Simulation summary

- Pt3Sn2Sr (space group P6/mmm): optB88-vdW E_f -0.6 eV atom⁻¹
- AgCuRb2Se4Zn2 (space group C2/m), [100] axis strained uniaxially by -1.6%: r2SCAN meta-GGA min. optical phonon freq. at Γ (imag. as negative) 23.45 cm^-1, average electronic part of the relative permittivity 5.042, mean long-wavelength refractive index 2.245
- BaCaPd2Al4 (space group Amm2): WC density of states within about 0.2 eV of the Fermi energy 0.416 states/eV per atom
- AlLu (space group Pm-3m): r2SCAN meta-GGA (remark: without LO-TO splitting) highest phonon wavenumber at q = 0 (without LO–TO splitting) 243 cm^-1
- delafossite silver aluminate (space group R-3m), +1.5% (10-10) biaxial strain, out-of-plane dimension fixed: GW (G0W0@HSE06) calculated minimum vertical band gap 4.430 eV
- Nb2Zn (space group P4/nmm): r2SCAN meta-GGA (remark: without LO-TO splitting) highest phonon wavenumber at q = 0 (without LO–TO splitting) 211 cm^-1
- BaBi2O4 (space group C2/m), +2.4% biaxial strain in the (100) plane: rVV10 E_strained − E_unstrained 4.819 meV/atom, average in-plane stress (σxx + σyy)/2 (tensile > 0) 1.589 GPa
- CSbZr2 (space group P63/mmc): GGA-PBEsol average volume per atom 17 Å³ per atom
- CsS3Si (space group P-1), [100] axis strained uniaxially by -1.5%: r2SCAN meta-GGA longest center-to-vertex distance in the S coordination polyhedron 2.374 Å, avg. transverse strain εT 0.550 %
- ordered CdAlSi0.5Ge0.5N3 (space group P1): SevenNet-l3i5 (machine-learned potential) average volume per atom 12 Å³ per atom
- magnesium orthosilicate (space group P-3m1), +3% (0001) biaxial strain, out-of-plane dimension fixed: rigid-ion Morse (force field) E_strained − E_unstrained 12.77 meV/atom, average in-plane stress (σxx + σyy)/2 (tensile > 0) 5.822 GPa
- GaIn2PSb2 (space group P3m1): PET-OMat-S (machine-learned potential) bulk modulus B0 44 GPa
- GaIrMgSr (space group R3m), keeping the SrMgNiGa lattice: r²SCAN+SOC (remark: doubtful) average Fermi velocity 4.673 10⁵ m/s
- wurtzite BeTe (space group P63mc): r2SCAN meta-GGA E_f -0.5 eV atom⁻¹
- GeMgS4Zn (space group I-4): HSE06 hybrid DFT E_f -0.8 eV atom⁻¹
- A15 V3Au (space group Pm-3n), +2.4% biaxial strain in the (001) plane: HSE06 hybrid DFT E_strained − E_unstrained 23.95 meV/atom, average in-plane stress (σxx + σyy)/2 (tensile > 0) 10.78 GPa
- Au3Mg2W (space group P4/mmm): r2SCAN meta-GGA mass per unit volume 13.52 g/cm3, average distance from each atom to its closest neighbor 2.845 Å, a 2.947 Å, c-axis lattice parameter 11.65 Å, average Au-site bond length (12 nearest neighbors) 2.881 Å
- HfPt3Zn3Zr2 (space group Amm2): GGA-PBEsol average volume per atom 17 Å³ per atom
- CuHf2Ru (space group Fm-3m): HSE06 hybrid DFT C44 74.51 GPa, Hill-averaged Poisson ratio 0.347, longitudinal wave velocity of the polycrystalline aggregate 4.387 km/s, polycrystalline transverse sound velocity 2.123 km/s, elastic Debye temperature θD 276.2 K
- TaPt2Ag (space group I4/mmm): r2SCAN meta-GGA E_f -0.4 eV atom⁻¹
- thorium dioxide (space group Fm-3m): r2SCAN meta-GGA average volume per atom 15 Å³ per atom; vs expt.: volume 14.63 Å³/atom (diffraction)
- AgAl3Ni2 (space group P4/mmm): r²SCAN+rVV10 product of resistivity and electron mean free path along the c direction 9.673 10⁻¹⁶ Ω m²
- Co2ScSn (space group Fm-3m), at p = 10 GPa: r2SCAN meta-GGA magnetic moment per atom 0.3 μB per atom; vs expt.: Co2ScSn (Fm-3m) at ambient pressure: saturation moment per atom 0.255 μB (at 4.2 or 5 K)
- hafnium disulfide (space group R-3m): PET-MAD-S 1.6+D3(BJ) (machine-learned potential) average volume per atom 23 Å³ per atom